Simulation summary

[PBE0] trigonal ordered Hg₀.₅Zn₀.₅Te (#156), uniaxial strain ∥ [0001]: +0.5%: computed band gap = 1.46 eV
[DFT (PBE)] trigonal SnO₂ (#154), under an applied pressure of 4 GPa: computed band gap = 1.50 eV [measured: SnO2 (phase not stated) at ambient pressure: band gap = 3.6 eV (bulk, approximate)]
[r2SCAN meta-GGA] Zn2ZrTiO6 (R3): computed band gap = 3.69 eV
[HSE06@PBE] rhombohedral Al₂O₃ (#160), +2.4% axial strain along [0001] at fixed cross-section: computed band gap = 5.85 eV [measured: unstrained Al2O3 (phase not stated): band gap = 8.8 eV]
[r2SCAN meta-GGA] rhombohedral ordered In₀.₅Ga₀.₅AlO₃ (#146): computed band gap = 3.67 eV
[DFT (PBE)] hexagonal LuPtSn (#189), under biaxial strain of +1% in the (0001) plane: computed band gap = 0.00 eV
[MS2] trigonal LaYSc₂O₆ (#164): computed band gap = 3.61 eV
[DFT (PBEsol)] PbP (Fm-3m), at 4 GPa: computed band gap = 0.00 eV
[r2SCAN+rVV10] AsAl3B2N6 (P3m1), at 6 GPa: computed band gap = 0.00 eV
[PBE+D3(BJ)] zinc-blende GaP (#216): computed band gap = 1.65 eV [measured: band gap = 2.2 eV]
[HSE06 hybrid DFT] 4H-SnSe₂: computed band gap = 0.76 eV [measured: SnSe2 (P-3m1): band gap = 1.31 eV (indirect absorption edge at 5-300 K)]
[DFT-LDA] SiO2 (P6322): computed band gap = 5.24 eV [measured: SiO2 (amorphous): band gap = 8.8 eV (photoconductivity threshold taken as the gap)]